{"compound": "ordered Sn0.25Ge0.75C", "space_group": "Pm", "method": "PBE0+D3(BJ)-ATM", "calculated band gap [eV]": 1.28}
{"compound": "nitratine (NaNO3)", "space_group": "R-3c", "method": "PBE+D3(BJ)", "calculated band gap [eV]": 3.07}
{"compound": "wurtzite gallium phosphide", "space_group": "P63mc", "method": "GW (G₀W₀@PBE)", "calculated band gap [eV]": 2.02, "experiment": "GaP (P63mc): band gap 2.19 eV (nanostructure, film, 10 K, photoluminescence excitation)"}
{"compound": "silicon tetraiodide", "space_group": "P-43m", "method": "HSE06", "calculated band gap [eV]": 2.80}
{"compound": "ZrHf2SiO8", "space_group": "Cmmm", "system": "on the lattice of Hf2ZrTiO8", "method": "PBEsol", "calculated band gap [eV]": 2.50}
{"compound": "LiBeP", "space_group": "P4/nmm", "method": "r2SCAN", "calculated band gap [eV]": 1.53}
{"compound": "CoPtRu2Si4", "space_group": "Pm", "method": "PBE", "calculated band gap [eV]": 0.00}
{"compound": "SnCo2Au", "space_group": "P-6m2", "method": "PBEsol", "calculated band gap [eV]": 0.00}
{"compound": "potassium arsenite", "space_group": "Pbcm", "system": "+2% biaxial strain in the (100) plane, other dimensions held", "method": "PBE0@PBE", "calculated band gap [eV]": 5.88}
{"compound": "nickel chloride", "space_group": "P-3m1", "method": "HSEsol", "calculated band gap [eV]": 3.85, "experiment": "NiCl2 (R-3m): band gap 4.7 eV (single crystal, 100 K, photoconductivity)"}
{"compound": "Sc2InGaO6", "space_group": "P-3m1", "system": "-1% biaxial strain in the (0001) plane", "method": "r2SCAN", "calculated band gap [eV]": 2.92}
{"compound": "Sr3HfTi2O9", "space_group": "P-3m1", "method": "LDA (VWN)", "calculated band gap [eV]": 2.16}
{"compound": "nickel iodide", "system": "ultrathin sheet", "method": "HSE06", "calculated band gap [eV]": 2.43}
{"compound": "Al2YLaO6", "space_group": "P4/mmm", "method": "HSE06@PBE", "calculated band gap [eV]": 4.91}
{"compound": "B2 MgAg", "space_group": "Pm-3m", "method": "PBEsol+D3(BJ)", "calculated band gap [eV]": 0.00, "experiment": "band gap 0 eV (metallic, no gap)"}
{"compound": "In3GaP4", "space_group": "P-43m", "method": "HSE06@PBE", "calculated band gap [eV]": 1.29, "experiment": "In0.75Ga0.25P (P63mc): band gap 1.6 eV (nanostructure, 10 K, photoluminescence assigned to band-to-band emission)"}